full-Heusler Pd$_{2}$SnY, at 10 GPa by DFT-PBEsol -> lowest optical phonon frequency at Γ (imaginary shown as negative) 89.96 cm^-1, electron-phonon interaction constant lambda 0.907, average distance an electron travels between collisions at 300 K 2.867 nm; vs experiment: Pd2SnY (Fm-3m) at ambient pressure: electron–phonon coupling constant = 0.7 (polycrystal, by McMillan's formula, inverted McMillan formula from Tc and the Debye temperature)
SrIr5 in P6/mmm by DFT (LDA) -> lowest optical phonon frequency at Γ (imaginary shown as negative) 26.34 cm^-1